How well do first-principles methods describe YbMn2Sb2 (P-3m1)?

### Volume
| source | value | notes |
|---|---|---|
| MACE-MPA-0 (machine-learned potential) | 25.27 Å³/atom | calculated |
| hybrid DFT (HSE06) | 27.13 Å³/atom | calculated |
| DFT (PBEsol) | 23.74 Å³/atom | calculated |
| vdW-DF2 | 27.47 Å³/atom | calculated |
| r2SCAN+rVV10 | 25.09 Å³/atom | calculated |
| AM05+U | 23.87 Å³/atom | calculated |
| SevenNet-l3i5 (machine-learned potential) | 26.05 Å³/atom | calculated |
| PET-OMat-S (machine-learned potential) | 23.71 Å³/atom | calculated |
| DFT (r2SCAN) | 25.6 Å³/atom | calculated |
| measured | 26.35 Å³/atom | diffraction |

### Bulk modulus
| source | value | notes |
|---|---|---|
| DFT (r2SCAN) | 49 GPa | calculated |
| r2SCAN+rVV10 | 51.1 GPa | calculated |
| measured | 42.17 GPa | single crystal, single-crystal XRD in a diamond anvil cell |

### Band gap
| source | value | notes |
|---|---|---|
| DFT (PBE) | 0.00 eV | calculated |
| r2SCAN+rVV10 | 0.00 eV | calculated |
| WC | 0.00 eV | calculated |
| hybrid DFT (HSE06) | 0.61 eV | calculated |
| DFT (r2SCAN) | 0.00 eV | calculated |
| measured | 0.4 eV | single crystal, thermal activation of resistance |

### Lattice constant c
| source | value | notes |
|---|---|---|
| DFT (PBEsol) | 7.256 Å | calculated |
| measured | 7.439 Å | diffraction |
| measured | 7.448 Å | trigonal CaAl2Si2-type, 300 K, powder XRD |
| measured | 7.441 Å | 300 K, powder XRD |

### Lattice constant a
| source | value | notes |
|---|---|---|
| DFT (PBEsol) | 4.347 Å | calculated |
| measured | 4.526 Å | X-ray diffraction |
| measured | 4.528 Å | trigonal CaAl2Si2-type, 300 K, powder XRD |
| measured | 4.524 Å | 300 K, powder XRD |
| measured | 4.522 Å | diffraction |